Relaxed structures from a DFT study of Ba on Te's site in TeO2 (P41212)

They can include metastable forms and reference structures, such as a clean host or a free molecule. Learned potentials proposed many of the starting structures, and made any amorphous part.

A periodic cell (BaO32Te15, charge -2), relaxed in r2SCAN with forces of up to 0.20 eV/Å left:
48
Lattice="-9.6885 0 0 0 -9.6885 0 -4.8443 -4.8443 7.7035" pbc="T T T"
Te -9.51 -4.744 0.015
Te -4.702 -4.698 0.007
Ba -0.293 -0.291 0.005
O -7.672 -1.301 0.451
O -8.107 -6.097 0.557
O -3.103 -5.854 0.641
O -3.011 -1.069 0.596
O -4.216 -3.445 1.345
O -4.208 -8.31 1.358
O -8.951 -3.579 1.386
O -9.012 -8.436 1.803
Te -2.537 -7.109 1.923
Te -7.281 -2.331 1.918
Te -7.571 -7.28 1.983
Te -2.577 -2.303 1.959
O -6.045 -10.342 2.438
O -10.795 -5.578 2.41
O -6.053 -5.432 2.365
O -10.97 -10.43 2.561
O -8.481 -11.435 3.262
O -3.719 -11.466 3.366
O -3.598 -6.553 3.37
O -8.378 -6.478 3.526
Te -4.992 -4.924 3.808
Te -9.76 -9.857 3.904
Te -4.955 -9.8 3.857
Te -9.769 -4.934 3.858
O -11.34 -3.569 4.177
O -6.623 -8.577 4.348
O -11.397 -8.482 4.347
O -6.583 -3.659 4.445
O -5.563 -6.144 5.145
O -10.262 -10.938 5.332
O -5.499 -10.905 5.265
O -10.407 -5.987 5.29
Te -12.131 -12.418 5.707
Te -7.15 -7.416 5.741
Te -7.182 -12.135 5.771
Te -11.964 -7.398 5.77
O -13.319 -4.15 5.889
O -13.208 -9.045 6.311
O -8.334 -9.034 6.343
O -8.442 -4.111 6.298
O -10.97 -12.975 7.138
O -10.764 -7.98 7.094
O -5.947 -7.86 7.126
O -6.178 -12.519 7.261
Te -9.59 -14.345 7.692

A periodic cell (BaO32Te15), relaxed in r2SCAN with forces of up to 0.28 eV/Å left:
48
Lattice="-9.6885 0 0 0 -9.6885 0 -4.8443 -4.8443 7.7035" pbc="T T T"
Te -9.493 -4.764 0.039
Te -4.728 -4.687 0.135
O -7.696 -1.29 0.444
O -8.116 -6.167 0.634
O -3.068 -5.805 0.641
O -3.043 -1.069 0.573
O -4.259 -8.209 1.332
O -8.956 -3.591 1.413
O -4.205 -3.48 1.516
O -9.025 -8.552 1.943
Te -7.308 -2.311 1.917
Te -7.589 -7.356 2.028
Te -2.568 -7.025 1.958
Te -2.559 -2.276 1.951
O -6.015 -10.362 2.428
O -10.758 -5.614 2.409
O -5.954 -5.349 2.406
O -10.923 -10.358 2.473
O -8.495 -11.394 3.283
O -3.604 -11.352 3.402
O -3.598 -6.287 3.412
O -8.339 -6.504 3.554
Te -9.743 -9.795 3.81
Te -4.985 -9.784 3.873
Te -9.723 -4.961 3.856
Te -5.072 -5.039 3.977
O -11.276 -3.515 4.083
O -11.397 -8.437 4.338
O -6.723 -8.682 4.387
O -6.497 -3.716 4.44
O -5.614 -6.302 5.202
O -3.952 -4.198 5.155
O -10.44 -10.934 5.281
O -5.451 -10.949 5.269
O -10.405 -5.959 5.3
Te -11.929 -12.194 5.529
Te -7.09 -12.146 5.806
Te -7.264 -7.552 5.807
Te -11.919 -7.407 5.825
O -8.407 -4.07 6.306
O -13.124 -9.076 6.381
O -8.392 -9.128 6.401
O -11.092 -13.078 6.988
O -10.684 -7.925 7.15
O -6.004 -7.939 7.161
O -6.115 -12.516 7.313
Ba -5.117 -5.152 7.645
Te -9.564 -14.311 7.691

A periodic cell (BaO32Te15, charge -1, atomic moments summing to 0.8 μB), relaxed in r2SCAN with forces of up to 0.16 eV/Å left:
48
Lattice="-9.6885 0 0 0 -9.6885 0 -4.8443 -4.8443 7.7035" pbc="T T T"
Te -9.501 -4.762 0.03
Te -4.702 -4.686 0.065
O -7.683 -1.316 0.445
O -8.123 -6.134 0.595
O -3.023 -1.034 0.583
O -3.077 -5.801 0.672
O -4.279 -8.224 1.32
O -8.95 -3.597 1.406
O -4.216 -3.424 1.388
O -8.973 -8.502 1.92
Te -2.549 -7.068 1.946
Te -7.297 -2.333 1.92
Te -2.566 -2.283 1.932
Te -7.56 -7.295 2.018
O -6.036 -10.355 2.439
O -10.745 -5.635 2.394
O -5.967 -5.445 2.431
O -10.936 -10.388 2.5
O -8.49 -11.436 3.279
O -3.657 -11.418 3.374
O -3.549 -6.442 3.435
O -8.339 -6.465 3.553
Te -9.772 -9.869 3.885
Te -4.967 -9.782 3.86
Te -9.748 -4.953 3.851
Te -4.958 -4.928 3.934
O -11.359 -3.579 4.074
O -11.399 -8.483 4.346
O -6.642 -8.589 4.358
O -6.519 -3.673 4.487
O -5.556 -6.171 5.202
O -10.413 -11.019 5.268
O -5.478 -10.908 5.268
O -10.41 -5.982 5.286
O -3.803 -4.187 5.513
Te -12.089 -12.341 5.558
Te -7.139 -12.126 5.803
Te -7.185 -7.453 5.767
Te -11.95 -7.412 5.792
O -13.173 -9.068 6.344
O -8.461 -4.058 6.298
O -8.347 -9.071 6.364
O -11.136 -13.114 7.018
O -10.727 -7.963 7.108
O -5.969 -7.87 7.146
O -6.157 -12.495 7.309
Te -9.598 -14.322 7.686
Ba -5.103 -5.11 7.695

A periodic cell (BaO64Te31, charge -2), relaxed in r2SCAN with forces of up to 0.11 eV/Å left:
96
Lattice="0 9.6885 -7.7035 9.6885 0 -7.7035 -9.6885 0 -7.7035" pbc="T T T"
O -1.295 8.917 -20.569
O 1.209 7.945 -19.8
Te -0.087 9.513 -19.263
Te 4.722 9.536 -19.23
O -1.718 6.022 -18.758
O -0.643 8.378 -17.817
O 4.162 8.415 -17.832
Te 2.533 7.068 -17.313
Te -2.232 7.155 -17.316
O -3.492 5.491 -16.795
O 1.284 5.468 -16.768
O -1.311 1.98 -15.88
O -1.132 6.632 -15.891
O 3.685 6.569 -15.904
Te 0.133 4.93 -15.362
Te 4.918 4.921 -15.406
Te -4.669 5.024 -15.407
O -7.71 8.391 -14.932
O 1.728 8.505 -14.903
O -3.058 8.572 -14.918
O 1.554 3.547 -14.846
O -3.096 3.794 -14.784
O 6.601 8.528 -14.824
O 0.703 6.065 -13.965
O 5.485 6.096 -14.026
O -4.208 6.21 -14.026
O 0.614 1.23 -13.547
Te -2.519 2.558 -13.5
Te -7.291 7.365 -13.473
Te 2.276 7.403 -13.472
Te -2.536 7.463 -13.499
Te 2.079 2.378 -13.424
Te 7.036 7.314 -13.434
O 3.62 4.28 -13.059
O -1.136 4.073 -12.965
O -6.069 8.989 -12.951
O -1.307 9.042 -12.998
O 3.597 9.032 -13.019
O -6.076 4.104 -12.919
O 5.972 3.107 -12.105
O -3.664 7.975 -12.054
O 1.16 7.977 -12.079
O -3.607 3.087 -12.039
O 5.916 7.845 -12.036
O 1.31 3.248 -11.886
Te 4.655 4.76 -11.616
Te -0.176 9.605 -11.55
Te 4.691 9.6 -11.592
Te -4.93 4.653 -11.499
Te -0.091 4.691 -11.519
O -6.449 1.305 -11.229
O -1.846 5.915 -11.073
O 3.082 6.077 -11.076
O -1.719 1.154 -11.032
O 3.07 1.151 -11.048
O -6.584 5.968 -11.006
O 4.104 3.609 -10.2
O 8.988 3.615 -10.163
O -0.77 8.392 -10.248
O 4.071 8.55 -10.151
O -5.409 3.612 -10.06
O -0.658 3.59 -10.097
Te -7.317 2.086 -9.696
Te 2.568 2.316 -9.657
Te -2.378 7.041 -9.681
Te -2.29 2.276 -9.645
Te 7.36 2.397 -9.642
Te 2.554 7.169 -9.619
O -3.636 0.707 -9.154
O 1.275 0.681 -9.099
O 6.131 0.652 -9.111
O -3.6 5.495 -9.086
O 1.293 5.516 -9.096
O -6.158 1.549 -8.27
O 3.727 1.764 -8.26
O -1.169 6.608 -8.285
O 3.779 6.589 -8.327
O -1.198 1.729 -8.207
Te -4.763 0.139 -7.751
Te 0.14 0.144 -7.705
Te 4.967 0.17 -7.721
Te 0.163 4.976 -7.687
Ba -0.334 9.358 -7.705
O -3.115 3.7 -7.206
O 1.761 3.74 -7.149
O -4.229 1.304 -6.354
O 0.673 1.287 -6.316
O 5.511 1.308 -6.321
O 0.647 6.144 -6.302
Te -2.621 2.537 -5.804
Te 2.312 2.573 -5.758
O -1.272 4.164 -5.28
O 1.153 3.075 -4.362
Te -0.155 4.724 -3.878
O -1.749 1.204 -3.309
O 1.215 0.624 -1.872

A periodic cell (BaO64Te31), relaxed in r2SCAN:
96
Lattice="0 9.6885 -7.7035 9.6885 0 -7.7035 -9.6885 0 -7.7035" pbc="T T T"
O -1.276 8.943 -20.589
O 1.198 7.967 -19.811
Te -0.074 9.535 -19.269
Te 4.669 9.552 -19.225
O -1.708 6.018 -18.759
O -0.645 8.389 -17.827
O 4.144 8.413 -17.83
Te 2.504 7.08 -17.282
Te -2.211 7.182 -17.339
O -3.474 5.464 -16.796
O 1.244 5.495 -16.767
O -1.203 1.987 -15.919
O -1.157 6.684 -15.872
O 3.597 6.609 -15.815
Te -4.652 4.978 -15.439
Te 4.836 4.935 -15.275
Te 0.107 4.987 -15.331
O -7.714 8.392 -14.96
O -3.102 8.634 -14.863
O 1.73 8.584 -14.887
O 1.545 3.617 -14.846
O -3.085 3.778 -14.79
O 6.647 8.557 -14.819
O -4.187 6.186 -14.013
O 5.453 6.19 -14.014
O 0.666 6.143 -13.939
O 0.586 1.252 -13.549
Te -2.546 2.562 -13.467
Te -7.317 7.37 -13.486
Te -2.643 7.399 -13.529
Te 2.254 7.496 -13.463
Te 2.04 2.418 -13.444
Te 7.077 7.333 -13.446
O 3.686 4.315 -13.081
O -6.056 4.161 -12.981
O -6.075 8.984 -12.97
O 3.659 9.001 -13.049
O -1.19 9.125 -13.014
O -1.17 4.086 -12.949
O 5.991 3.124 -12.065
O -3.655 7.985 -12.053
O -3.658 3.099 -12.021
O 5.973 7.858 -12.018
O 1.175 8.229 -12.037
O 1.312 3.316 -11.907
Te 4.683 4.787 -11.597
Te 4.766 9.547 -11.615
Te -4.989 4.668 -11.534
Te -0.136 4.706 -11.5
Te -0.267 9.471 -11.441
O -6.419 1.301 -11.327
O 3.04 1.147 -11.056
O 3.063 6.071 -11.075
O -1.726 1.166 -11.013
O -1.965 5.807 -11.029
O -6.594 5.949 -10.96
O 4.122 3.627 -10.199
O 9.027 3.605 -10.202
O -0.853 8.237 -10.211
O 4.1 8.541 -10.171
O -5.603 3.534 -10.122
O -0.63 3.561 -10.08
Te -7.166 2.279 -9.909
Te 2.582 2.345 -9.664
Te 7.457 2.386 -9.666
Te -2.275 2.305 -9.636
Te -2.527 6.926 -9.639
Te 2.574 7.152 -9.601
O -3.659 0.744 -9.155
O 6.214 0.651 -9.122
O -3.775 5.421 -9.092
O 1.249 5.574 -9.088
O 1.248 0.778 -9.021
O -6.335 1.453 -8.431
O 3.775 1.775 -8.305
O 3.8 6.566 -8.314
O -1.31 6.524 -8.238
O -1.23 1.777 -8.144
Te -4.784 0.156 -7.766
Te 5.013 0.188 -7.75
Te 0.132 4.974 -7.688
Ba -0.325 9.352 -7.728
Te 0.112 0.212 -7.649
O 1.74 3.727 -7.188
O -3.161 3.794 -7.147
O -4.322 1.402 -6.418
O 5.517 1.322 -6.33
O 0.618 6.163 -6.314
O 0.657 1.299 -6.178
Te -2.662 2.563 -5.811
Te 2.306 2.557 -5.816
O -1.23 4.136 -5.301
O 1.276 3.145 -4.351
Te -0.147 4.753 -3.901
O -1.652 1.155 -3.388
O 0.886 0.608 -2.549

A periodic cell (BaO64Te31, charge -1, atomic moments summing to 0.8 μB), relaxed in r2SCAN:
96
Lattice="0 9.6885 -7.7035 9.6885 0 -7.7035 -9.6885 0 -7.7035" pbc="T T T"
O -1.272 8.936 -20.57
O 1.215 7.973 -19.79
Te -0.07 9.536 -19.254
Te 4.697 9.555 -19.22
O -1.705 6.029 -18.747
O -0.638 8.388 -17.818
O 4.159 8.433 -17.821
Te 2.509 7.089 -17.282
Te -2.219 7.179 -17.317
O -3.472 5.492 -16.785
O 1.256 5.519 -16.738
O -1.248 2.015 -15.87
O -1.145 6.694 -15.861
O 3.639 6.612 -15.846
Te -4.648 5.036 -15.397
Ba 9.361 9.374 -15.41
Te 0.112 4.988 -15.317
Te 4.884 4.965 -15.33
O -7.715 8.405 -14.932
O 1.725 8.559 -14.88
O -3.08 8.665 -14.861
O 1.543 3.611 -14.831
O -3.086 3.807 -14.771
O 6.641 8.565 -14.81
O -4.197 6.236 -14.012
O 5.462 6.181 -14.008
O 0.678 6.13 -13.918
O 0.601 1.26 -13.539
Te -2.531 2.576 -13.472
Te -7.299 7.38 -13.469
Te -2.555 7.495 -13.483
Te 2.285 7.469 -13.456
Te 2.061 2.418 -13.432
Te 7.067 7.343 -13.432
O 3.652 4.318 -13.073
O 3.66 9.021 -13.06
O -6.06 8.992 -12.96
O -1.254 9.038 -12.975
O -6.084 4.133 -12.939
O -1.151 4.095 -12.938
O 5.971 3.119 -12.083
O -3.636 3.095 -12.017
O 5.96 7.872 -12.014
O -3.656 8.005 -12.027
O 1.228 8.13 -12.018
O 1.32 3.3 -11.888
Te 9.535 4.748 -11.58
Te 4.662 4.784 -11.599
Te 4.734 9.579 -11.608
Te -4.99 4.641 -11.487
Te -0.109 4.71 -11.493
Te -0.161 9.6 -11.467
O 3.041 1.156 -11.054
O 3.063 6.076 -11.074
O -1.731 1.161 -11.014
O -1.894 5.893 -11.042
O -6.602 5.966 -10.96
O 4.103 3.62 -10.203
O -0.781 8.367 -10.221
O 4.082 8.543 -10.179
O -5.561 3.526 -10.099
O -0.65 3.577 -10.081
O 9.02 3.638 -10.149
Te -7.295 2.163 -9.848
Te 2.573 2.341 -9.663
Te -2.441 7.018 -9.658
Te -2.291 2.3 -9.642
Te 7.42 2.421 -9.628
Te 2.561 7.171 -9.607
O -3.692 0.745 -9.17
O 1.239 0.737 -9.061
O 6.191 0.677 -9.108
O -3.693 5.49 -9.089
O 1.275 5.551 -9.081
O -6.367 1.411 -8.385
O 3.749 1.771 -8.29
O -1.233 6.592 -8.26
O 3.793 6.599 -8.323
O -1.244 1.747 -8.169
Te -4.783 0.142 -7.757
Te 0.114 0.181 -7.674
Te 4.999 0.198 -7.737
Te 0.146 4.99 -7.675
O -3.128 3.793 -7.161
O 1.741 3.754 -7.156
O -4.322 1.413 -6.43
O 0.651 1.31 -6.258
O 5.516 1.337 -6.327
O 0.626 6.17 -6.296
Te -2.661 2.562 -5.811
Te 2.306 2.572 -5.791
O -1.255 4.147 -5.267
O 1.204 3.086 -4.347
O 3.226 1.292 -3.609
O -1.659 1.222 -3.316
O 1.034 0.617 -2.232

A periodic cell (BaO32Te15), relaxed in HSE06 with forces of up to 0.14 eV/Å left:
48
Lattice="-9.6885 0 0 0 -9.6885 0 -4.8443 -4.8443 7.7035" pbc="T T T"
Te -9.48 -4.762 0.049
Te -4.715 -4.669 0.138
O -7.713 -1.305 0.452
O -8.115 -6.154 0.626
O -3.026 -1.028 0.569
O -3.087 -5.805 0.665
O -4.262 -8.215 1.341
O -8.942 -3.607 1.42
O -4.172 -3.415 1.436
O -9.003 -8.54 1.909
Te -7.325 -2.304 1.923
Te -2.575 -2.247 1.93
Te -7.599 -7.339 2.014
Te -2.589 -7.018 1.975
O -6.027 -10.38 2.44
O -10.767 -5.634 2.428
O -5.883 -5.276 2.406
O -10.909 -10.345 2.468
O -8.504 -11.377 3.276
O -3.595 -11.33 3.383
O -3.613 -6.305 3.422
O -8.331 -6.487 3.526
Te -9.741 -9.798 3.798
Te -5.003 -9.813 3.877
Te -9.737 -4.984 3.862
Te -5.078 -5.067 4.015
O -11.253 -3.516 4.107
O -11.394 -8.452 4.349
O -6.714 -8.693 4.394
O -6.503 -3.752 4.476
O -3.942 -4.219 5.15
O -5.627 -6.33 5.216
O -5.457 -10.972 5.264
O -10.425 -10.924 5.269
O -10.412 -5.983 5.29
Te -11.88 -12.178 5.527
Te -7.089 -12.167 5.802
Te -7.262 -7.587 5.816
Te -11.918 -7.425 5.817
O -8.44 -4.05 6.302
O -13.154 -9.063 6.379
O -8.405 -9.143 6.385
O -11.063 -13.038 6.996
O -10.708 -7.953 7.142
O -6.033 -7.948 7.183
O -6.142 -12.54 7.31
Ba -5.106 -5.136 7.648
Te -9.56 -14.294 7.696

A periodic cell (BaO32Te15, charge -2), relaxed in HSE06:
48
Lattice="-9.6885 0 0 0 -9.6885 0 -4.8443 -4.8443 7.7035" pbc="T T T"
Te -9.493 -4.736 0.02
Te -4.687 -4.684 0.006
Ba -0.284 -0.281 0.002
O -7.692 -1.317 0.449
O -8.116 -6.088 0.558
O -3.116 -5.871 0.629
O -3.003 -1.079 0.595
O -4.193 -3.452 1.344
O -4.196 -8.327 1.359
O -8.947 -3.587 1.391
O -9.017 -8.424 1.774
Te -2.554 -7.101 1.92
Te -7.303 -2.322 1.914
Te -7.598 -7.272 1.98
Te -2.585 -2.289 1.961
O -6.05 -10.358 2.441
O -10.809 -5.587 2.416
O -6.036 -5.417 2.367
O -10.954 -10.436 2.552
O -8.482 -11.418 3.256
O -3.714 -11.448 3.362
O -3.604 -6.548 3.36
O -8.39 -6.472 3.508
Te -5.004 -4.929 3.805
Te -9.765 -9.863 3.902
Te -4.972 -9.819 3.858
Te -9.79 -4.954 3.858
O -11.329 -3.575 4.197
O -6.606 -8.572 4.351
O -11.393 -8.477 4.352
O -6.572 -3.659 4.451
O -5.574 -6.127 5.15
O -10.247 -10.91 5.33
O -5.514 -10.91 5.263
O -10.419 -5.995 5.286
Te -12.121 -12.441 5.713
Te -7.135 -7.426 5.739
Te -7.173 -12.156 5.776
Te -11.954 -7.411 5.773
O -13.298 -4.152 5.922
O -13.211 -9.035 6.319
O -8.33 -9.016 6.349
O -8.45 -4.104 6.297
O -10.955 -12.975 7.142
O -10.764 -7.986 7.096
O -5.947 -7.85 7.122
O -6.191 -12.54 7.261
Te -9.584 -14.33 7.687

A periodic cell (BaO32Te15, charge -1, net moment 1 μB), relaxed in HSE06 with forces of up to 0.19 eV/Å left:
48
Lattice="-9.6885 0 0 0 -9.6885 0 -4.8443 -4.8443 7.7035" pbc="T T T"
Te -9.486 -4.751 0.038
Te -4.7 -4.67 0.064
O -7.708 -1.318 0.455
O -8.105 -6.102 0.587
O -3.029 -1.02 0.585
O -3.092 -5.805 0.668
O -4.275 -8.227 1.318
O -8.95 -3.597 1.409
O -4.201 -3.41 1.368
O -8.971 -8.475 1.847
Te -2.565 -7.055 1.944
Te -7.322 -2.32 1.924
Te -2.592 -2.265 1.926
Te -7.58 -7.285 1.992
O -6.047 -10.365 2.441
O -10.748 -5.646 2.392
O -5.933 -5.39 2.429
O -10.944 -10.406 2.51
O -8.493 -11.43 3.285
O -3.677 -11.422 3.363
O -3.549 -6.425 3.426
O -8.341 -6.458 3.522
Te -9.758 -4.983 3.847
Te -9.799 -9.895 3.897
Te -4.988 -9.809 3.86
Te -4.967 -4.944 3.956
O -11.348 -3.579 4.084
O -6.633 -8.602 4.361
O -11.401 -8.497 4.363
O -6.494 -3.68 4.51
O -5.562 -6.184 5.202
O -10.405 -11.01 5.279
O -5.487 -10.914 5.271
O -10.412 -5.999 5.273
O -3.779 -4.194 5.535
Te -12.092 -12.377 5.557
Te -7.127 -12.138 5.806
Te -7.18 -7.485 5.767
Te -11.946 -7.43 5.794
O -13.196 -9.038 6.344
O -8.473 -4.039 6.299
O -8.371 -9.06 6.354
O -11.146 -13.124 7.018
O -10.748 -7.978 7.118
O -5.988 -7.881 7.152
O -6.161 -12.509 7.306
Te -9.585 -14.31 7.686
Ba -5.109 -5.11 7.697

A periodic cell (BaO32Te15), relaxed in DD-RSH-CAM with forces of up to 0.26 eV/Å left:
48
Lattice="-9.6885 0 0 0 -9.6885 0 -4.8443 -4.8443 7.7035" pbc="T T T"
Te -9.463 -4.741 0.054
Te -4.691 -4.643 0.141
O -7.724 -1.321 0.462
O -8.134 -6.125 0.648
O -3.023 -0.988 0.59
O -3.098 -5.77 0.717
O -4.252 -8.19 1.312
O -8.941 -3.6 1.411
O -4.152 -3.361 1.375
O -8.989 -8.524 1.875
Te -7.359 -2.294 1.933
Te -2.597 -2.215 1.921
Te -7.626 -7.318 2
Te -2.61 -6.993 1.99
O -5.843 -5.227 2.429
O -6.064 -10.401 2.471
O -10.927 -10.333 2.474
O -10.789 -5.651 2.457
O -8.55 -11.355 3.237
O -3.615 -11.324 3.355
O -3.631 -6.315 3.422
O -8.351 -6.481 3.498
Te -9.767 -9.811 3.791
Te -5.026 -9.842 3.878
Te -9.755 -5.014 3.866
Te -5.067 -5.078 4.04
O -11.242 -3.546 4.128
O -6.692 -8.713 4.423
O -11.386 -8.486 4.381
O -6.483 -3.793 4.532
O -3.934 -4.232 5.144
O -5.473 -11.006 5.235
O -10.428 -10.946 5.221
O -5.644 -6.345 5.2
O -10.423 -6.013 5.266
Te -11.844 -12.201 5.52
Te -7.08 -12.193 5.795
Te -7.243 -7.615 5.819
Te -11.899 -7.449 5.819
O -8.423 -4.05 6.316
O -13.138 -9.051 6.412
O -8.383 -9.138 6.41
O -11.011 -13.025 6.971
O -10.694 -7.969 7.117
O -6.022 -7.948 7.169
O -6.153 -12.541 7.299
Ba -5.107 -5.129 7.646
Te -9.531 -14.266 7.697

A periodic cell (BaO32Te15, charge -2), relaxed in DD-RSH-CAM with forces of up to 0.16 eV/Å left:
48
Lattice="-9.6885 0 0 0 -9.6885 0 -4.8443 -4.8443 7.7035" pbc="T T T"
Te -9.47 -4.714 0.024
Te -4.656 -4.653 0.005
Ba -0.283 -0.28 0.004
O -7.694 -1.331 0.465
O -8.125 -6.049 0.591
O -3.002 -1.058 0.618
O -3.123 -5.851 0.653
O -4.185 -8.304 1.327
O -4.174 -3.431 1.32
O -8.943 -3.574 1.376
O -9.022 -8.398 1.738
Te -2.575 -7.079 1.921
Te -7.327 -2.316 1.924
Te -7.635 -7.247 1.974
Te -2.597 -2.263 1.958
O -10.841 -5.596 2.443
O -6.041 -5.415 2.401
O -6.078 -10.38 2.471
O -10.964 -10.444 2.56
O -8.51 -11.402 3.226
O -3.725 -11.429 3.334
O -3.627 -6.541 3.338
O -8.42 -6.467 3.48
Te -5.016 -4.944 3.818
Te -9.779 -9.873 3.888
Te -4.995 -9.843 3.857
Te -9.817 -4.98 3.858
O -11.324 -3.603 4.226
O -6.584 -8.583 4.38
O -11.385 -8.499 4.372
O -6.555 -3.686 4.481
O -5.583 -6.135 5.142
O -5.535 -10.938 5.233
O -10.248 -10.912 5.295
O -10.43 -6.024 5.259
Te -12.098 -12.478 5.72
Te -7.109 -7.438 5.741
Te -7.169 -12.178 5.766
Te -11.93 -7.434 5.773
O -13.272 -4.158 5.959
O -8.437 -4.101 6.313
O -13.186 -9.026 6.352
O -8.305 -8.999 6.374
O -10.916 -12.984 7.11
O -10.739 -7.989 7.072
O -5.924 -7.848 7.098
O -6.205 -12.541 7.242
Te -9.562 -14.307 7.684

A periodic cell (BaO32Te15, charge -1, net moment 1 μB), relaxed in DD-RSH-CAM with forces of up to 0.20 eV/Å left:
48
Lattice="-9.6885 0 0 0 -9.6885 0 -4.8443 -4.8443 7.7035" pbc="T T T"
Te -9.463 -4.734 0.041
Ba -0.265 -0.26 0.009
Te -4.67 -4.639 0.064
O -7.72 -1.339 0.477
O -8.11 -6.061 0.619
O -3.029 -0.988 0.608
O -3.099 -5.778 0.697
O -4.268 -8.202 1.286
O -4.184 -3.374 1.329
O -8.948 -3.591 1.397
O -8.971 -8.446 1.808
Te -7.347 -2.323 1.936
Te -2.605 -2.238 1.918
Te -7.607 -7.262 1.987
Te -2.591 -7.023 1.953
O -10.778 -5.66 2.417
O -10.952 -10.409 2.516
O -6.081 -10.392 2.478
O -5.914 -5.364 2.467
O -8.528 -11.421 3.256
O -3.689 -11.401 3.33
O -3.565 -6.421 3.42
O -8.371 -6.454 3.491
Te -9.783 -5.013 3.846
Te -9.814 -9.915 3.891
Te -5.01 -9.833 3.861
Te -4.952 -4.942 3.972
O -11.353 -3.613 4.096
O -6.605 -8.608 4.394
O -11.394 -8.531 4.39
O -6.468 -3.708 4.549
O -10.419 -11.033 5.234
O -5.506 -10.944 5.244
O -5.556 -6.175 5.2
O -10.423 -6.038 5.241
Te -12.081 -12.419 5.547
O -3.77 -4.21 5.54
Te -7.118 -12.165 5.801
Te -11.928 -7.457 5.792
Te -7.146 -7.491 5.77
O -8.465 -4.036 6.314
O -13.176 -9.029 6.375
O -8.342 -9.034 6.38
O -11.11 -13.134 6.976
O -10.73 -7.989 7.092
O -5.964 -7.874 7.133
O -6.181 -12.517 7.295
Te -9.57 -14.283 7.684

A periodic cell (BaO32Te15, charge -1, atomic moments summing to 0.8 μB), relaxed in r2SCAN with forces of up to 0.22 eV/Å left:
48
Lattice="-9.6885 0 0 0 -9.6885 0 -4.8443 -4.8443 7.7035" pbc="T T T"
Te -9.508 -4.764 0.038
Te -4.717 -4.685 0.078
O -7.71 -1.327 0.448
O -8.096 -6.097 0.58
O -3.007 -1.021 0.585
O -3.077 -5.797 0.674
O -4.293 -8.222 1.309
O -8.966 -3.602 1.423
O -4.21 -3.393 1.359
O -8.981 -8.473 1.837
Te -2.54 -7.071 1.939
Te -7.308 -2.336 1.924
Te -2.569 -2.29 1.922
Te -7.566 -7.3 1.988
O -6.053 -10.354 2.448
O -10.744 -5.636 2.39
O -5.938 -5.372 2.402
O -10.943 -10.394 2.513
O -8.502 -11.441 3.288
O -3.667 -11.435 3.37
O -3.537 -6.433 3.432
O -8.343 -6.467 3.519
Te -9.735 -4.968 3.849
Te -9.79 -9.882 3.91
Te -4.969 -9.79 3.86
Te -4.946 -4.922 3.937
O -11.363 -3.587 4.088
O -6.641 -8.598 4.36
O -11.417 -8.502 4.369
O -6.496 -3.677 4.516
O -5.549 -6.177 5.188
O -10.396 -11.018 5.288
O -5.467 -10.917 5.274
O -10.398 -6.006 5.271
O -3.79 -4.213 5.52
Te -12.1 -12.357 5.559
Te -7.139 -12.122 5.813
Te -7.197 -7.463 5.765
Te -11.965 -7.414 5.802
O -13.203 -9.047 6.345
O -8.476 -4.053 6.288
O -8.372 -9.066 6.358
O -11.148 -13.128 7.02
O -10.752 -7.973 7.125
O -5.998 -7.864 7.157
O -6.164 -12.505 7.323
Te -9.596 -14.334 7.687
Ba -5.121 -5.12 7.692
